First-principles data

Compound & Symmetry & Case & expt. & Method & Remark & VBM depth below vacuum [eV] \\
\hline
Ga$_2$GeSiO$_7$ & Cm & (010)-oriented surface, thickness t = 4.1 Å & - & LDA & - & 6.5 \\
Pb2STe & R-3m & (11-20) surface, 8.7 Å film & - & r2SCAN & - & 4.8 \\
zinc-blende gallium phosphide & - & (110)-oriented surface, thickness t = 3.8 Å & ionisation energy = 6.01 eV ((110) face) & PBE+D4 & - & 5.6 \\
MgCd$_2$O$_3$ & P3m1 & (11-20)-oriented surface, thickness t = 7.0 Å & - & r2SCAN & - & 5.7 \\
tetragonal perovskite strontium hafnate & - & (100)-oriented surface, thickness t = 5.8 Å & - & r2SCAN & - & 5.5 \\
wurtzite cadmium sulfide & - & (11-20)-oriented surface, thickness t = 6.2 Å & CdS (P63mc): ionisation energy = 7.21 eV & PBE & - & 6.1 \\
Mo$_3$TlTe$_3$ & P6$_3$/m & (0001)-oriented surface, thickness t = 9.2 Å & - & rSCAN & - & 4.6 \\
Ga$_3$PAs$_2$ & Imm2 & (100)-oriented surface, thickness t = 6.0 Å & - & PBE+D3 & - & 5.2 \\
wurtzite cadmium telluride & - & (10-10)-oriented surface, thickness t = 4.0 Å & CdTe (F-43m): ionisation energy = 5.9 eV (photoemission threshold) & PW91 & - & 5.4 \\
HgZnSeTe & R3m & (11-20) surface, 4.4 Å film & - & PBE & - & 5.5 \\
ordered Ga$_{0.75}$Al$_{0.25}$P$_{0.5}$As$_{0.5}$ & Cm & (010)-oriented surface, thickness t = 8.0 Å & - & HSE06@PBE & - & 5.7 \\
ordered Ga$_{0.8}$Al$_{0.2}$As & Imm2 & (100)-oriented surface, thickness t = 8.1 Å & - & PBE+D3(BJ) & - & 4.9 \\
Cu$_2$InScO$_4$ & P-3m1 & (11-20)-oriented surface, thickness t = 4.9 Å & - & r2SCAN & - & 4.3 \\
HfZrO4 & P21 & (001) surface, 5.2 Å film & - & WC & - & 4.4 \\
AgLiCl2 & R-3m & (10-10) surface, 5.4 Å film & - & r2SCAN & - & 6.3 \\
CsGaS$_2$-mC16 & C2/c & (001)-oriented surface, thickness t = 11.0 Å & - & HSE06@PBE & - & 6.1 \\
CdI2-type hafnium diselenide & - & 2D form, thickness of 2 layers & - & PBE+D3(BJ) & - & 5.4 \\
Sc$_5$InN$_6$ & C2/m & (100)-oriented surface, thickness t = 9.6 Å & - & TPSS & - & 3.3 \\
θ-Al2O3 & C2/m & (001) surface, 10.9 Å film & - & SCAN & - & 6.9 \\
potassium tetrafluorogallate & I-4m2 & (100)-oriented surface, thickness t = 14.9 Å & - & LAK & - & 9.1 \\
rhombohedral GeSe & R3m & sheet, 2 layers & GeSe (orthorhombic layered, Pnma): ionisation energy = 5.48 eV (XPS) & rev-vdW-DF2 & doubtful & 5.7 \\
InTeI & - & sheet & - & LDA & - & 6.3 \\
wulfenite (PbMoO4) & I41/a & (001) surface, 9.0 Å film & - & B3LYP & - & 7.9 \\
Hf$_2$ZrS$_6$ & C2/m & 2D form, thickness of 2 layers & - & PBEsol & - & 6.3 \\